Calculated properties

GaCuGe in F-43m, #216 was studied in OFR2, where its mean atomic volume equals 16 Å3/atom.
Ta3TiCo2 in Fmm2 was studied in HSE06, where its mean atomic volume equals 15 Å3/atom.
Within PBEsol, Al2In2PAs3 in P3m1, #156 is found to have a mean atomic volume of 25 Å3/atom.
Ga4P3Sb in Amm2, #38 was studied in optPBE-vdW, where its mean atomic volume equals 23 Å3/atom.
Within r2SCAN, Mg2AgRbSb2 in P4mm, #99 is found to have a mean atomic volume of 32 Å3/atom.
Zr3N4 (zirconium(IV) nitride) in Pnma, #62 was studied in PBEsol, where its mean atomic volume equals 12 Å3/atom. In the lab, Zr3N4 (I-43d) shows a volume of 10.94 Å³/atom (diffraction).
Within HSE06, HfNbC in R3m is found to have a mean atomic volume of 15 Å3/atom.
Within PBEsol, Ag4Ni in I4/m, #87 is found to have a mean atomic volume of 15 Å3/atom.
CuNi2PdSc4 in R-3m, #166 (+0.5% biaxial strain parallel to (10-10)) was studied in PBEsol, where its mean atomic volume equals 16 Å3/atom.
Sr2BaSi6 in R-3, #148 was studied in r2SCAN, where its mean atomic volume equals 24 Å3/atom.
Within SevenNet-l3i5 (machine-learned potential), Ta6C5 in C2/m, #12 (+1% biaxial strain parallel to (001)) is found to have a mean atomic volume of 12 Å3/atom.
YCa2Se3 in C2/m, #12 was studied in MACE-MPA-0 (machine-learned potential), where its mean atomic volume equals 25 Å3/atom.
Within MACE-MPA-0 (machine-learned potential), Pt5Rh in Cmmm, #65 is found to have a mean atomic volume of 15 Å3/atom.
monoclinic aluminum niobate was studied in PET-OMAD-S (machine-learned potential), where its mean atomic volume equals 12 Å3/atom.
Within r2SCAN+D3(BJ), Rb2Au2SeS in Amm2 is found to have a mean atomic volume of 30 Å3/atom.
Within TM, Cd4Se2STe in Pm, #6 is found to have a mean atomic volume of 29 Å3/atom.
SnTiTe4 in P222_1, #17 was studied in PET-MAD-S 1.6 (machine-learned potential), where its mean atomic volume equals 31 Å3/atom.
Within PET-OMAD-S (machine-learned potential), Al2B3P5 in Imm2, #44 is found to have a mean atomic volume of 15 Å3/atom.
Within MACE-MPA-0 (machine-learned potential), Si2CGe in Fmm2, #42 (uniaxially strained by -0.8% along [001]) is found to have a mean atomic volume of 16 Å3/atom.
Within r2SCAN+SOC, BiAlScLiO6 in R3, #146 is found to have a mean atomic volume of 11 Å3/atom.
Within rSCAN, Ta3Sb in Pm-3m, #221 is found to have a mean atomic volume of 18 Å3/atom. Experimentally, Ta3Sb (Pm-3n) has a volume of 18.24 Å³/atom (diffraction).
Within PBEsol+D3(BJ), wurtzite AlN in P63mc (+1% uniaxial strain along [0001]) is found to have a mean atomic volume of 10 Å3/atom. In the lab, unstrained AlN (P63mc) shows a volume of 10.43 Å³/atom (diffraction).
Within optB88-vdW, HfNbPd in P4/nmm is found to have a mean atomic volume of 18 Å3/atom.
Within LDA, BaSrZn2 in P4/mmm is found to have a mean atomic volume of 26 Å3/atom.